{"formula": "praseodymium neodymium antimonide PrNdSb4", "sg": "C2/m, monoclinic", "xc": "DFT (LDA)", "formation energy [eV per atom]": -0.86}
{"formula": "PrZnGa3 intermetallic", "sg": "I4mm, tetragonal", "xc": "DFT (r2SCAN)", "line resistivity at 8 nm linewidth and 300 K (square cross-section, r2SCAN with any spin-orbit coupling correction) [μΩ cm]": 43.9, "electron transport relaxation time τtr at 300 K (Drude model, r2SCAN, incl. any SOC correction) [fs]": 12.8, "resistivity due to phonon scattering at 77 K, calculated with Ziman's formula [μΩ cm]": 4.42, "Drude plasma frequency from r2SCAN, SOC-corrected where applicable [eV]": 4.17, "d ln ρe-ph/dT at T = 300 K (r2SCAN, SOC-corrected where applicable) [% per K]": 0.348, "maximum-to-minimum directional resistivity ratio from r2SCAN with any spin-orbit coupling correction": 3.22}
{"formula": "olivine dicobalt silicate", "case": "(100) face", "xc": "DFT (r2SCAN)", "E_surf [J m⁻²]": 0.86}
{"formula": "rhodium diarsenide", "sg": "P2_1/c, monoclinic", "xc": "DFT (r2SCAN)", "lattice thermal conductivity along the a axis at 300 K from the Boltzmann transport equation with r2SCAN [W m⁻¹ K⁻¹]": 27.22, "κL along b at 300 K (r2SCAN, phonon BTE) [W m⁻¹ K⁻¹]": 30.58, "c-axis κ_lat at 300 K from first-principles Boltzmann transport (r²SCAN) [W m⁻¹ K⁻¹]": 29.48, "phonon mean free path at which the normalized cumulative κL reaches 0.5 (BTE with r2SCAN, T = 300 K) [nm]": 81.0, "κL (avg., isotopically pure, 300 K, r2SCAN-BTE) [W m⁻¹ K⁻¹]": 28.55, "4-phonon to total scattering rate ratio for heat-carrying modes (phonon BTE, r2SCAN, 300 K) [%]": 5.0}
{"formula": "zirconium niobium antimonide ZrNbSb", "sg": "Pnma, orthorhombic", "xc": "DFT (r2SCAN)", "average volume per atom [Å3/atom]": 21.0}
{"formula": "chalcopyrite CGSe", "xc": "Boltzmann equation in r2SCAN", "proportion of κL due to wave-like phonon tunnelling at 300 K (Boltzmann equation, r2SCAN) [%]": 1.62, "ratio of κL in the most conductive direction to that in the least conductive at 300 K (Boltzmann transport, r²SCAN)": 1.08, "lowest directional κL at 300 K (r2SCAN, phonon BTE) [W m⁻¹ K⁻¹]": 8.09, "mean ratio of phonon line width to phonon frequency at 300 K (DFT-BTE, r2SCAN) [%]": 1.69, "Tr(κL)/3 (r2SCAN, T = 300 K) [W m⁻¹ K⁻¹]": 8.3}
{"formula": "holmium zinc antimonide Ho2ZnSb4", "sg": "P-4m2, tetragonal", "case": "(110) face", "xc": "DFT (r2SCAN)", "work function [eV]": 4.23}
{"formula": "indium aluminum antimonide InAl4Sb5", "sg": "Imm2, orthorhombic", "case": "temperature: 300, mass of: In, mass: 69.7", "xc": "Boltzmann equation in r2SCAN+rVV10, with In's mass set to 69.7", "Tr(κph)/3 at T = 300 K from the phonon Boltzmann equation at the r2SCAN level, with one atomic species assigned a different mass [W m⁻¹ K⁻¹]": 26.68, "largest principal value of the r2SCAN BTE lattice thermal conductivity tensor at 300 K with the mass of one element artificially altered [W m⁻¹ K⁻¹]": 31.03, "smallest principal component of the lattice thermal conductivity tensor at 300 K from the Boltzmann transport equation with r²SCAN and a modified mass for one element [W m⁻¹ K⁻¹]": 22.90, "ratio of κph along the most conductive direction to that along the least conductive at 300 K with one element assigned a different mass (Boltzmann transport, r²SCAN meta-GGA)": 1.35, "orientationally averaged lattice thermal conductivity κl at 300 K with monoisotopic elements and mass substitution on one species (Peierls–Boltzmann equation, r2SCAN) [W m⁻¹ K⁻¹]": 27.06, "mean phonon Γ/ω at 300 K (r2SCAN BTE, atomic mass of one species altered) [%]": 0.34}
{"formula": "thorium aluminum germanide Th4AlGe", "sg": "I422, tetragonal", "case": "(211) face", "xc": "r2SCAN+rVV10", "E_surf [J m⁻²]": 1.45}
{"formula": "spinel cobalt(II) chromite", "sg": "Fd-3m, cubic", "xc": "r2SCAN+U", "Λ50 (r2SCAN+U phonon BTE, 300 K) [nm]": 200.6, "r2SCAN+U BTE 4ph share of heat-carrying phonon scattering at T = 300 K [%]": 3.3}
{"formula": "Pa2Os intermetallic", "sg": "I4/mcm, tetragonal", "xc": "r2SCAN+rVV10", "hyperbolic window width ΔE [eV]": 0.00, "chroma √(a*² + b*²)": 2, "color coordinate L*": 82, "a* value": 2, "b*": 0.0, "lowest principal plasma energy [eV]": 4.29}
{"formula": "Sc2Mo intermetallic", "sg": "Cmcm, orthorhombic", "xc": "r2SCAN, from the Fermi surface", "average plasma frequency [eV]": 2.28}
{"formula": "lanthanum orthoantimonate", "sg": "P2_1/c, monoclinic", "case": "spin polarization neglected", "xc": "DFT (r2SCAN)", "formation energy [eV per atom]": -2.41}
{"formula": "magnesium tin oxide Mg2Sn3O8", "sg": "P6_3mc, hexagonal", "xc": "r2SCAN+U", "r2SCAN+U BTE 4ph share of heat-carrying phonon scattering at T = 300 K [%]": 3.0, "increase in κL for isotopically pure versus natural material at 300 K in r2SCAN+U [%]": 2.19}
{"formula": "Hf2Sb3Te", "sg": "Pnnm, orthorhombic", "case": "(310) face", "xc": "r2SCAN+rVV10", "work function [eV]": 4.35}
{"formula": "TiP-type zirconium monoarsenide", "sg": "P6_3/mmc, hexagonal", "xc": "phonons alone in r2SCAN, at 300 K", "electron mean free path λ at 300 K (r2SCAN, with any SOC correction) [nm]": 7.7, "phonon contribution to the electrical resistivity at 300 K at the r2SCAN level, with any spin-orbit coupling (SOC) correction included [μΩ cm]": 36.77}
{"formula": "zinc-blende magnesium selenide", "sg": "F-43m, cubic", "xc": "PBEsol, with HSE06's band energies", "percentage of n-type resistivity due to acoustic-phonon scattering, rounded to the nearest 5% [%]": 10, "electron transport relaxation time τe [fs]": 40, "best-axis electron mobility from a full-matrix-element calculation [cm²/(V s)]": 320, "abs(S) at ne = 10¹⁸ cm⁻³ (same model) [μV K⁻¹]": 250, "DOS effective mass m*d of electrons with HSE06 band energies [m_e]": 0.21, "ρ_acoustic/ρ_total for holes, to the nearest 5% [%]": 20}
{"formula": "InGaBi2 intermetallic", "sg": "I-42d, tetragonal", "xc": "r2SCAN+rVV10", "density ρ [g/cc]": 7.25, "E_compound − E_competing phases [meV/atom]": 6, "cohesive energy (E_coh) [eV per atom]": 2.71, "Fermi-level density of states [per eV per atom]": 0.03}
{"formula": "zirconium cobalt phosphide Zr2Co12P7", "sg": "P-6, hexagonal", "xc": "r2SCAN+DMFT at 600 K with a fixed double counting", "relative change in resistivity for a tenfold reduction in the assumed scattering rate [%]": 29, "κe(600 K) from paramagnetic DMFT [W m⁻¹ K⁻¹]": 5.3}
{"formula": "Cd2TeSe", "sg": "I-42d", "case": "temperature: 300", "xc": "Boltzmann equation in PET-MAD, on a structure that the potential relaxed and DFT didn't", "coherence fraction κC/κL at 300 K (MLIP, BTE) [%]": 3.00, "MLIP-BTE ratio of four-phonon to total scattering for heat-conducting modes at T = 300 K [%]": 26.0, "phonon mean free path at 50% cumulative lattice thermal conductivity at 300 K (BTE, machine-learning potential) [nm]": 202.1, "MLIP lattice thermal conductivity in the a direction at 300 K from the phonon BTE [W m⁻¹ K⁻¹]": 4.41, "BTE-calculated LTC along the b axis at 300 K using a machine-learning force field (MLFF) [W m⁻¹ K⁻¹]": 4.41, "c-axis lattice thermal conductivity at 300 K from the Boltzmann transport equation with a machine-learned potential [W m⁻¹ K⁻¹]": 4.28}
{"formula": "calcium cobalt tantalum oxide Ca2CoTaO6", "sg": "P2_1/m, monoclinic", "xc": "DFT (PBEsol)", "computed band-gap energy [eV]": 0.33}
{"formula": "lithium chromium vanadium oxide Li3CrV4O8", "sg": "C2/m, monoclinic", "xc": "r2SCAN+U", "average volume per atom [Å3/atom]": 9.1}
{"formula": "spinel manganous ferrite", "sg": "Fd-3m, cubic", "xc": "hybrid DFT (HSE06)", "maximum phonon frequency ω_max at Γ (HSE06, no NAC) [1/cm]": 649, "IR intensity of the strongest mode (HSE06) [km/mol per formula unit]": 4105, "ΣI_IR/V (all modes, HSE06) [km/mol per Å³]": 73.07, "strongest IR line intensity normalized to the sum of all IR intensities, calculated with HSE06 [%]": 73, "position of the strongest IR peak (HSE06) [1/cm]": 289, "measured": "MnFe2O4 (Fd-3m): highest zone-centre phonon = 609 cm⁻¹ (nanostructure, 6 nm, Raman)"}
{"formula": "Ho2C2Te", "sg": "C2/c, monoclinic", "case": "temperature: 300, mass of: Ho, mass: 232.0", "xc": "Boltzmann equation in r2SCAN, with Ho's mass set to 232", "remark": "without scattering by electrons; metallic, and in good metals electrons carry most of the heat; the lattice part leaves out scattering by electrons, so may be too high", "phonon thermal conductivity along the b axis at T = 300 K from r²SCAN Boltzmann transport calculations with the mass of one atomic species modified [W m⁻¹ K⁻¹]": 1.52, "lattice thermal conductivity along the c axis at 300 K (BTE, r2SCAN, one element's mass modified) [W m⁻¹ K⁻¹]": 1.90}